DFT results

* epsilon-indium(III) sulfide, [11-20] axis strained uniaxially by -0.5%: HSE06 volume 22 Å^3/atom; vs measured: unstrained In2S3 (R-3c): volume 21.83 Å³/atom (diffraction)
* Mg6Cd2Zn4Te3Se9 in Pm, no. 6: PBEsol+D3(BJ) (remark: doubtful: it includes the strain energy of another functional's geometry) ΔEf -0.7 eV atom⁻¹